DFT results

Task: estimate the PET-OMat-S (machine-learned potential) result for B31 MnP (+1.5% strain applied along the [010] axis).
Answer: volume 12.2 Å³/atom
When unstrained MnP (Pnma) is measured, the volume is 12.34 Å³/atom (diffraction).

Task: estimate the PET-OMat-S (machine-learned potential) result for alpha-NiS (P6₃/mmc) (-1.2% equibiaxial strain in (0001)).
Answer: volume 13.2 Å³/atom
When unstrained NiS (P63/mmc) is measured, the volume is 13.60 Å³/atom (diffraction).